Q: What does PBEsol give for TiPtSi2 (Pm)?
A: The volume is 15.2 Å³/atom.

Task: estimate the PBE+D3(BJ) result for PbSnP2 (P3m1).
Answer: volume 30.2 Å³/atom

Task: estimate the PBE result for Ba2TiSnO6 (P4/mmm) (-1.2% uniaxial strain along [001]).
Answer: lattice constant a 4.123 Å, lattice constant c 8.084 Å, density 6.493 g/cm³, mean distance to the nearest neighbour 2.185 Å, shortest distance from O to its first shell of neighbours 1.949 Å and longest distance from O to its first shell of neighbours 2.092 Å

Task: estimate the PBE result for WVO4 (Cmmm) (+0.5% uniaxial strain along [010]).
Answer: density of states within about 0.2 eV of the Fermi level 0.438 states/eV per atom, spin polarisation near the Fermi level 59.06 %, largest spin moment on one atom 1.680 μB, energy relative to the unstrained cell 0.250 meV/atom and uniaxial stress, positive in tension 1.904 GPa

Task: estimate the GFN1-xTB (tight binding) result for Pt2SSe3 (P21/m) (-0.5% uniaxial strain along [001]) (remark: doubtful: it relaxed to a cell whose proportions differ from the given one's by over 8%).
Answer: density of states within about 0.4 eV of the Fermi level 0.141 states/eV per atom, energy relative to the unstrained cell 0.017 meV/atom and uniaxial stress, positive in tension -0.043 GPa

Task: estimate the PBE result for Sr2IrNiO6 (I4/m) (at 8 GPa).
Answer: net moment 0.49 μB/atom

Q: What does r²SCAN give for 14H-SiC?
A: The lattice constant a is 3.078 Å, the lattice constant c is 35.23 Å, the density is 3.225 g/cm³, the mean distance to the nearest neighbour is 1.885 Å and the shortest distance from Si to another atom is 1.884 Å.
In experiments on it, a = 3.08, c = 35.277 Å (diffraction). In experiments on SiC (phase not stated), the density is 3.2 g/cm³ (fibre).

Task: estimate the PBE+D3(BJ) result for ScSbTe3 (R3m).
Answer: theoretical band gap 0.20 eV

Q: What does PBE give for orthorhombic BaTiO3?
A: The energy relative to the Pm-3m structure is -12.89 meV/atom.

Task: estimate the r2SCAN+rVV10 result for WTa3S3Se5 (Pm).
Answer: density of states within about 0.4 eV of the Fermi level 0.459 states/eV per atom

Task: estimate the PBEsol result for rhombohedral BiFeO3 (R3c) (+3.6% biaxial strain in the (0001) plane).
Answer: net moment 0.00 μB/atom
In experiments on BiFeO3 (perovskite), the saturation moment per atom is 0.01 μB (in a saturating field, 5 K, weak ferromagnetism of canted antiferromagnet, epitaxial film, SQUID magnetometry).

Q: What does PBE give for LaPb2NbO6 (Amm2) (+0.75% biaxial strain in the (001) plane)?
A: The theoretical smallest direct gap is 2.969 eV.

Q: What does r2SCAN+D3(BJ) give for AgSe3 (P4/mmm)?
A: The density of states within about 0.2 eV of the Fermi level is 0.415 states/eV per atom and the mean Fermi velocity is 11.12 10⁵ m/s.

Task: estimate the MACE-MPA-0 (machine-learned potential) result for La2HfN2O2 (P-6m2).
Answer: energy of formation -2.34 eV/atom

Task: estimate the PBEsol result for Sc2InGaB2N6 (C2).
Answer: hole mass (harmonic mean over directions) 1.893 m_e

Task: estimate the PBE result for Mn3Ru3In2C2 (Pmmm) (remark: not the ground state; doubtful: it includes the strain energy of another functional's geometry).
Answer: energy of formation 0.01 eV/atom